Calculated properties

## B11 AgTi (space group P4/nmm, no. 129)
EAM (force field) results
volume per atom: 17.7 Å³/atom
expt.: AgTi (P4/mmm): volume = 17.17 Å³/atom (diffraction)

## VTa₃N₄O₄ (space group Cm, no. 8)
PBEsol results
volume per atom: 12.9 Å³/atom

## Al₂CuAg (space group Cm, no. 8), +0.8% uniaxial strain along [001]
PET-OMat-S (machine-learned potential) results
volume per atom: 15.3 Å³/atom

## VZrHfN₃ (space group Imm2, no. 44)
PBE results
volume per atom: 11.3 Å³/atom

## GaAl₂Cr₆MgAs₃ (space group P-6m2, no. 187), +0.5% biaxial strain in the (0001) plane
PBE results
volume per atom: 14.2 Å³/atom

## ordered Cd₀.₂₅Zn₀.₇₅S (space group Pm, no. 6)
SevenNet-0 (machine-learned potential) results
volume per atom: 21.6 Å³/atom

## AlGaInP₃ (space group Imm2, no. 44), +1% biaxial strain in the (001) plane
PET-OMAD-S (machine-learned potential) results
volume per atom: 22.1 Å³/atom

## cubic Ag₂O (space group Pn-3m, no. 224), -1.6% biaxial strain in the (001) plane
PBEsol results
volume per atom: 17.4 Å³/atom
expt.: unstrained Ag2O (Pn-3m): volume = 17.98 Å³/atom (diffraction)

## SnZrPb₂O₆ (space group Amm2, no. 38)
r2SCAN results
volume per atom: 14.3 Å³/atom

## CaF2-type NiSi₂, -1.5% biaxial strain in the (001) plane
GFN1-xTB (tight binding) results
volume per atom: 15.0 Å³/atom
expt.: unstrained NiSi2 (Fm-3m): volume = 13.17 Å³/atom (diffraction)

## AlWCo6 (space group P4/mmm)
LDA results
volume per atom: 10.6 Å³/atom

## HfSi (space group Cmmm, no. 65)
PBE results
volume per atom: 17.7 Å³/atom
expt.: HfSi (Pnma): volume = 16.97 Å³/atom (diffraction)

## bixbyite-type V₂O₃
PET-OMat-S (machine-learned potential) results
volume per atom: 11.0 Å³/atom
expt.: V2O3 (R-3c): volume = 9.88 Å³/atom (diffraction)

## Ge3SiO8 (space group C2/m)
PBE results
volume per atom: 9.3 Å³/atom

## MnKCs₂F₆ (space group I4/mmm, no. 139)
PBE+U results
volume per atom: 19.6 Å³/atom

## ordered AlTe₀.₅Se₀.₂₅S₀.₂₅ (space group P3m1, no. 156), at 4 GPa
MACE-MPA-0+D3(BJ) (machine-learned potential) results
volume per atom: 23.9 Å³/atom